DFT results

Sr2NiTeO6 [I4/m] | SevenNet-0+D3(BJ) (machine-learned potential) (remark: not the ground state) | atomic volume: 12.5 Å³ per atom [experiment: Sr2NiTeO6 (C2/m): volume = 12.34 Å³/atom (diffraction)]
scheelite lutetium orthovanadate | DFT-HSE06 | atomic volume: 11.5 Å³ per atom [experiment: LuVO4 (I41/amd): volume = 12.80 Å³/atom (298 K, diffraction)]
Ga5Al2N7 [Imm2], Imm2 order with 43% unlike pairs | DFT-PBEsol | atomic volume: 11.1 Å³ per atom
Al2Ga2SnO8 [C2/m] | MACE-MPA-0 (machine-learned potential) | atomic volume: 11.6 Å³ per atom
infinite-layer SrCuO2 [P4/mmm], -2.4% biaxial strain in the (100) plane | vdW-DF | atomic volume: 13.8 Å³ per atom
ErAgIn [P-62m] | MACE-MPA-0 (machine-learned potential) | atomic volume: 23.7 Å³ per atom
Ta6CrOsRu4 [Immm], at 6 GPa | DFT-HSE06 | atomic volume: 15.1 Å³ per atom
LiCd2GaS4 [I-4], +3% biaxial strain in the (001) plane | DFT-r2SCAN | atomic volume: 22.9 Å³ per atom